Computed values

## 2H-TaS2 (P63/mmc), sheet, 3 layers
PBE+D3(BJ) results
density of states within about 0.2 eV of the Fermi level: 0.746 states/eV per atom

## orthorhombic SiO2 (Ima2), neutral Si vacancy (V_{Si}), 36-atom cell
PBE results
net spin moment of the cell: 3.999 μB

## hexagonal Mg2Ag (P6_3/mmc)
PET-OMAD-S (machine-learned potential) results
volume: 20.2 Å³/atom

## rhombohedral ScInNP (R3m), (11-20) surface, 5.6 Å film
PBE results
electron affinity: 3.85 eV

## hexagonal GaS (P-6m2), 2D slab, 3 layers
HSE06@PBE results
calculated band gap: 2.56 eV
expt.: GaS (beta-GaS, hexagonal layered, P63/mmc): band gap 2.44 eV (few layers, 10.3 nm, spectroscopic imaging ellipsometry)

## tetragonal RhLaGe3 (I4mm), (100) surface, 8.8 Å film
PET-OMAD-S (machine-learned potential) results
surface energy: 0.95 J/m2

## trigonal PdCo2 (P-3m1), (11-20) surface, 5.3 Å film
PBE results
work function: 4.44 eV

## tetragonal Zr2CO (P4/mmm)
SevenNet-l3i5 (machine-learned potential) results
energy of formation: -1.66 eV/atom

## kalsilite (AlKSiO4) (P6_3), In on the Si site (In_{Si}), 1 in 6
PBEsol results
net spin moment of the cell: 1 μB
largest spin moment on one atom: 0.120 μB

## cubic CaF2 (Fm-3m), neutral F self-interstitial (F_{i}), 24-atom cell, Ca-rich
optB88-vdW results
defect formation energy: 7.12 eV

## orthorhombic Cs2S3 (Cmc2_1), (100) surface, 3.9 Å film
PBE results
surface energy: 0.18 J/m2

## rhombohedral ZnMgO2 (R3m), (11-20) surface, 6.5 Å film
PBE results
ionization energy: 5.60 eV

## cubic SrTiO3 (Pm-3m)
r2SCAN results
longitudinal speed of sound in a polycrystal: 8.307 km/s
transverse speed of sound in a polycrystal: 4.893 km/s
elastic Debye temperature: 706.6 K
expt.: longitudinal speed of sound 8.029 km/s (perovskite, 298 K, Hill average of single-crystal elastic constants, ultrasonic pulse), transverse speed of sound 4.77 km/s (perovskite, isotropic aggregate value), Debye temperature 433 K (oxygen-deficient, n-type)

## L12 PtNi3 (Pm-3m), (111) surface, 6.2 Å film
PBEsol results
work function: 5.30 eV

## Zr2TaSi9C12 (P31m)
WC results
calculated band gap: 0.00 eV

## monoclinic SiGeN2O (P2_1)
PBEsol results
shear modulus (Hill average): 74.50 GPa
Young's modulus (Hill average): 177.0 GPa
energy of mixing from Si2N2O and Ge2N2O in the Cmc21 structure: 2.529 meV/atom
Poisson's ratio (Hill average): 0.188
longitudinal speed of sound in a polycrystal: 7.209 km/s
transverse speed of sound in a polycrystal: 4.469 km/s

## rhombohedral WS2, 2D slab, 3 layers
PBE+D3(BJ) results
calculated smallest direct gap: 1.769 eV
expt.: bulk WS2 (3R, R3m): smallest direct gap 2.06 eV (77 K, A exciton transition energy, exciton binding not added)

## rhombohedral B2NP (R3m), neutral P vacancy (V_{P}), 28-atom cell
r2SCAN results
net spin moment of the cell: 0.999 μB

## TiNiGe (Pnma)
PBE results
lattice constant a: 6.262 Å
lattice constant b: 3.754 Å
lattice constant c: 7.169 Å
density: 7.062 g/cm³
mean distance to the nearest neighbour: 2.456 Å
mean distance from Ge to its 9 nearest neighbours: 2.540 Å
expt.: a = 6.244, b = 3.747, c = 7.147 Å (powder, experimental cell quoted from ICSD 53862, on the paper's own axes), density 7.11 g/cm³ (NiTiSi type, 293 K, X-ray density, X-ray diffraction)

## orthorhombic MoWTe4 (Pmma), 2D slab, 1 layer
r2SCAN+rVV10 results
electron affinity: 3.73 eV

## Cu2SO4 (Fddd), sheet, 3 layers
PBEsol+D3(BJ) results
electron affinity: 3.62 eV

## rhombohedral Co4SbAs3S4 (R3)
HSE06 results
remark: doubtful: it includes the strain energy of another functional's geometry
energy of mixing from CoSbS and CoAsS in the P213 structure: 20.81 meV/atom

## ScInN2 (C2/m)
HSE06 results
calculated band gap: 2.32 eV

## In2Ga2AlP2As3 (Cm)
r2SCAN results
volume: 23.8 Å³/atom

## 2H-Ge, (11-20) surface, 12.0 Å film, hydrogen-capped
LDA results
remark: doubtful: it includes the strain energy of another functional's geometry
surface energy relative to the bulk and H2 molecules: 0.193 J/m²

## monoclinic BiSb5Te9 (Cm), 2D slab, 1 layer
r2SCAN+D3(BJ) results
mean distance to the nearest neighbour: 3.023 Å
height between the outermost atoms: 7.457 Å
lattice constant a: 4.276 Å
lattice constant b: 22.27 Å

## W2MoSi6 (C222)
PBEsol results
remark: doubtful: it includes the strain energy of another functional's geometry
energy of formation: -0.44 eV/atom

## hexagonal CoMnGe (P6_3/mmc), (11-20) surface, 6.0 Å film
PBEsol results
work function: 4.78 eV

## orthorhombic Cd5Se4Te (F222)
Stillinger-Weber (force field) results
volume: 28.9 Å³/atom

## HfZrO4 (P-4m2), Bi substituting for Zr, 1 in 4
revPBE results
remark: doubtful: it includes the strain energy of another functional's geometry
substitution energy: 7.95 eV

## 1T-Sc2CCl2, 2D slab, 1 layer
rVV10 results
electron affinity: 5.19 eV

## Ag, (001) surface, 12.2 Å film
LDA results
calculated band gap: 0.00 eV
expt.: bulk Ag (Fm-3m): band gap 0 eV (a metal, no gap)